First-principles data

When δ′-Ti2N (-0.75% biaxial strain in the (001) plane) is calculated with AM05, the volume is 12 Å³/atom. As measured, unstrained Ti2N (I41/amd) has a volume of 12.58 Å³/atom (diffraction).

We ran PET-MAD-S 1.6 (machine-learned potential) on BaHgGeSe4 in Ama2, no. 40 (+3.6% shear strain between [001] and [010]) and found that its strain energy is 2.649 meV/atom and its shear stress σs is 0.728 GPa.